Computed values

1. Ni6SiSe2 (space group I4mm, tetragonal): PET-OMat-S (machine-learned potential) formation energy from the elements -0.32 eV atom⁻¹
2. ordered BaAgP0.5Sb0.5 (space group P-6m2, hexagonal), on the lattice of Ba2Ag2PAs: DFT-PBEsol (remark: doubtful) density of states within about 0.2 eV of the Fermi energy 0.120 states/eV per atom
3. cubic RbMnF3: MACE-MPA-0 (machine-learned potential) (remark: not the ground state) longitudinal wave velocity of the polycrystalline aggregate 4.861 km/s, shear sound speed (polycrystalline) 2.756 km/s, elastic Debye temperature θ_D 360.3 K [measured: longitudinal speed of sound 5.115 km/s (perovskite, 300 K, Hill average of measured single-crystal constants, ultrasonic pulse), transverse speed of sound 2.811 km/s (perovskite, 300 K, Hill average of measured single-crystal constants, ultrasonic pulse), Debye temperature 376.6 K (perovskite (cubic), 295 K, from elastic constants, from room-temperature elastic constants, Hill average)]
4. Mg2Zn2STe3 (space group Pmm2): WC calculated minimum direct band gap 1.273 eV
5. InGaSe2, sheet, on the lattice of InGaS2: HSE06@PBE (remark: doubtful) IP 5.92 eV
6. WTiV2O8 (space group P2/m), +3% uniaxial strain along [001]: DFT-PBE volume 10.7 A^3/atom
7. MoP2 (space group C2/m, monoclinic), -2% uniaxial strain along [010]: DFT-PBEsol volume 14.1 A^3/atom
8. Mg2TiGeO6 (space group R3, rhombohedral): MACE-MPA-0 (machine-learned potential) formation energy from the elements -2.64 eV atom⁻¹
9. YInAlGaO6 (space group R3), +1% biaxial strain in the (0001) plane, other dimensions held: PET-OMat-S (machine-learned potential) strain energy 3.069 meV/atom, ⟨σ_∥⟩ (tension positive) 4.370 GPa
10. ordered BaZr0.5Ti0.5O3 (space group P4/mmm, tetragonal), +1.5% biaxial strain in the (110) plane: DFT-PBE volume 14.4 A^3/atom
11. Hf2Au (space group I4/mmm, tetragonal): DFT-PBEsol lattice constant a 3.206 Å, length of lattice vector c 11.52 Å, D_calc 15.54 g/cm³, mean nearest-neighbour distance 2.935 Å [measured: a = 3.231, c = 11.606 Å (X-ray powder diffraction)]
12. Pb2ScTaO6 (space group P4/mmm), on the lattice of Ba2ScTaO6: DFT-PBE calculated minimum direct band gap 2.201 eV
13. ordered W0.75Mo0.25S0.5Te1.5 (space group Pm, monoclinic), +2% biaxial strain in the (001) plane, other dimensions held: PBE+D3(BJ) density of states within about 0.4 eV of the Fermi energy 0.325 states/eV per atom, strain energy 10.85 meV/atom, ⟨σ_∥⟩ (tension positive) 3.711 GPa
14. BN (space group P63/mmc, hexagonal), +1.2% biaxial strain in the (0001) plane: DFT-PBEsol calculated minimum direct band gap 3.468 eV [measured: BN (hexagonal (layered), P63/mmc): smallest direct gap 6.42 eV (film, 300 K, photocurrent excitation spectroscopy)]
15. TiNbN2 (space group P4/mmm), -1% uniaxial strain along [110]: DFT-PBE lattice constant a 3.057 Å, length of lattice vector c 4.341 Å, D_calc 6.911 g/cm³, mean nearest-neighbour distance 2.149 Å, shortest center-to-vertex distance in the Ti coordination polyhedron 2.149 Å, maximum distance from Ti to its first-shell neighbors 2.174 Å
16. In2GaPAs2 (space group I-4m2, tetragonal): PET-OMat-S+D3(BJ) (machine-learned potential) G_Hill 28.54 GPa, Young's modulus (Voigt–Reuss–Hill average) 74.11 GPa, elastic modulus C11 105.9 GPa, elastic modulus C12 27.90 GPa, elastic modulus C13 49.16 GPa, elastic modulus C33 87.53 GPa